Simulation summary

Calculations on Tl3NbSe4 (space group I-43m) with PBE yield a static dielectric constant ε_0 of 22.0.

With SevenNet-l3i5 (machine-learned potential), we obtain for TaNbN2 (space group Imm2) a ΔH_f of -0.98 eV atom⁻¹.

With PBEsol, we obtain for MgLi (space group R-3m) (on the lattice of MgAg) an average nearest-neighbor distance of 2.883 Å and a mean Li-site bond distance (CN = 12) of 2.947 Å.

With HSE06@PBE, we obtain for Zn₂AsBr (space group #3) (-1.6% biaxial strain in the (001) plane) a calculated E_g (direct) of 1.216 eV.

Calculations on MgZnO₂ (space group #99) with rigid-ion Morse (force field) yield an average volume per atom of 9.3 A^3/atom.

With PBEsol, we obtain for CoZnSe₂ (space group #8) a largest local magnetic moment (spin contribution) of 1.764 μB.

With PBEsol, we obtain for VMoGe₄ (space group #26) a DOS near E_F (about ±0.4 eV) of 0.444 states/eV per atom.

With LDA, we obtain for HfWO5 (space group I4mm) an average volume per atom of 18.9 A^3/atom.

Calculations on VMoSi₄ (space group #65) with PBEsol (remark: without LO-TO splitting) yield a highest phonon wavenumber at q = 0 (without LO–TO splitting) of 427 cm^-1.

Calculations on WN2 (space group P-6m2) (-1% uniaxial strain along [1-100]) with r²SCAN yield an average volume per atom of 9.5 A^3/atom. Experimentally, unstrained WN2 (R-3m) has a volume of 13.18 Å³/atom (diffraction).

With rev-vdW-DF2, we obtain for Pb₈C₇Ge (space group #156) (at 4 GPa) a unit-cell parameter a of 3.722 Å, a c lattice constant of 25.77 Å, a volumetric mass density of 9.743 g cm⁻³, an average nearest-neighbor distance of 2.306 Å, a smallest first-neighbour distance of germanium of 2.745 Å and a longest Ge bond length in the first coordination shell of 2.801 Å.

Calculations on Sb2Ga3AlP6 (space group P1) with PBE yield a ΔH_f of -0.16 eV atom⁻¹.

With PBEsol, we obtain for NiPt (space group #187) a unit-cell parameter a of 2.682 Å, a c lattice constant of 4.185 Å, a volumetric mass density of 16.17 g cm⁻³, an average nearest-neighbor distance of 2.603 Å, a smallest first-neighbour distance of platinum of 2.603 Å and a longest Pt bond length in the first coordination shell of 2.682 Å.

With MACE-MPA-0+D3(BJ) (machine-learned potential), we obtain for Cu₈O₃S (space group #111) (remark: doubtful: it relaxed to a cell whose proportions differ from the given one's by over 8%) an elastic modulus C11 of 91.38 GPa, an elastic modulus C12 of 83.51 GPa, an elastic modulus C13 of 97.51 GPa, an elastic modulus C33 of 135.1 GPa and an elastic modulus C44 of -14.49 GPa.

With PET-OMat-S (machine-learned potential), we obtain for hafnium silicon selenide (HfSiSe) (space group #129) (-2% biaxial strain in the (001) plane) (remark: doubtful: it relaxed to a cell whose proportions differ from the given one's by over 8%; without LO-TO splitting) a highest phonon wavenumber at q = 0 (without LO–TO splitting) of 350 cm^-1.

With r²SCAN, we obtain for cubic Rb₂KInF₆ an electron band mass of 0.56 m_0.